Simulation summary

Q: What does hybrid DFT (HSE06) give for monoclinic tin monoarsenide (SnAs) (space group C2/m)?
A: The calculated Eg (direct) is 0.53 eV.

Q: What does hybrid DFT (HSE06) give for monoclinic cadmium zinc selenide Cd2ZnSe3 (space group Cc)?
A: The calculated Eg (direct) is 1.72 eV, the calculated Eg^SOC is 1.59 eV, the volumetric mass density is 5.43 g/cm^3 and the E_hull (compound itself excluded from the hull) is 5 meV atom⁻¹.
Measurements on Cd2ZnSe3 (alloy, P63mc) find a band gap of 1.99 eV (295 K, photoluminescence).